First-principles data

[EAM (force field)] TiMo5Al2 (P-4m2): G_VRH = 85.88 GPa, VRH Young's modulus = 223.7 GPa, elastic stiffness coefficient c11 = 331.8 GPa, elastic stiffness coefficient c12 = 109.1 GPa, elastic stiffness coefficient c13 = 113.2 GPa, elastic stiffness coefficient c33 = 367.0 GPa
[DFT (r2SCAN)] TiNb3Ga4 (Pmm2), +2% biaxial strain in the (001) plane: longest Nb–neighbour distance in the first coordination sphere = 3.265 Å, ε_zz (z normal to the (001) plane) = -1.242 %
[DFT (r2SCAN)] Pd6PtGe4 (P3m1) (remark: doubtful: it includes the strain energy of another functional's geometry): heat of formation = -0.38 eV per atom
[rVV10] FeNbF6 (Fm-3m), P = 4.5 GPa: volume per atom = 15.8 Å^3/atom; vs experiment: FeNbF6 (R-3) at ambient pressure: volume = 14.92 Å³/atom (diffraction)
[DFT (r2SCAN)] SnGe3Si10 (R3m), -2% biaxial strain in the (0001) plane: ε_zz (z normal to the (0001) plane) = 0.933 %
[TM] Mg2PbCl6 (P-31m), +1.5% isotropic strain within the (0001) plane (remark: doubtful): conduction-band effective mass = 0.86 mₑ
[DFT (r2SCAN)] ordered Hf1.5Ti0.5N (Amm2), -0.5% isotropic strain within the (001) plane: longest Ti–neighbour distance in the first coordination sphere = 2.127 Å, ε_zz (z normal to the (001) plane) = 0.293 %
[PET-OMat-S (machine-learned potential)] BaCoRhP2 (I-4m2): G_VRH = 31.51 GPa, VRH Young's modulus = 82.62 GPa, elastic stiffness coefficient c11 = 129.0 GPa, elastic stiffness coefficient c12 = 29.62 GPa, elastic stiffness coefficient c13 = 62.73 GPa, elastic stiffness coefficient c33 = 88.64 GPa
[DFT (PBEsol)] Mg2ZnHgTe4 (Pmm2): volume per atom = 32.2 Å^3/atom
[DFT (r2SCAN)] Te3MoO12 (Pmmm): DOS within ~0.4 eV of E_F = 0.212 states/eV per atom
[MACE-MPA-0 (machine-learned potential)] HfNbInC (P-3m1): G_VRH = 87.70 GPa, VRH Young's modulus = 220.9 GPa, elastic stiffness coefficient c11 = 276.4 GPa, elastic stiffness coefficient c12 = 99.29 GPa, elastic stiffness coefficient c13 = 90.71 GPa, elastic stiffness coefficient c33 = 263.7 GPa
[GFN1-xTB (tight binding)] Ga4AlInN6 (Cmmm): volume per atom = 11.4 Å^3/atom
[DFT (PBEsol)] Ir2Si (P-62m): DOS within ~0.2 eV of E_F = 0.866 states/eV per atom
[HSE06+D3(BJ)] NbTeSe (P-3m1) (remark: without LO-TO splitting): highest-frequency Γ mode without LO–TO splitting = 325 cm^-1
[hybrid DFT (HSE06)] V2Pd3Au3 (Fmmm): DOS within ~0.2 eV of E_F = 0.178 states/eV per atom, near-E_F spin polarization = 46.51 %, largest local spin magnetic moment μ_spin = 2.500 μB
[rev-vdW-DF2] Sn4Zn4S7Se (P3m1): volume per atom = 26.0 Å^3/atom